Simulation summary

PET-OMat-S (machine-learned potential) run on rhombohedral IrCo₂CuAl₄ in R-3m finished: elastic tensor component C44 = 48.50 GPa, Hill-averaged Poisson ratio = 0.344, longitudinal acoustic velocity (polycrystalline average) = 5.523 km s⁻¹, aggregate shear-wave velocity VS = 2.692 km s⁻¹, Debye temperature derived from elastic moduli = 386.7 K
PBEsol run on rhombohedral InF₃ (indium fluoride) in R-3c, under biaxial strain of -1.5% in the (0001) plane finished: volume = 14.7 Å³ per atom [experiment: unstrained InF3 (R-3c): volume = 15.19 Å³/atom (diffraction)]
r2SCAN run on In2Ga2ZnCuO8 in Pm, +1% uniaxial strain along [010] finished: volume = 11.7 Å³ per atom
MGGAC run on tetragonal Al₂SSe₂ in I4₁md, -3.6% strain along the [110] axis, no transverse cell relaxation finished: hole conductivity effective mass (directional harmonic mean) = 0.708 m_e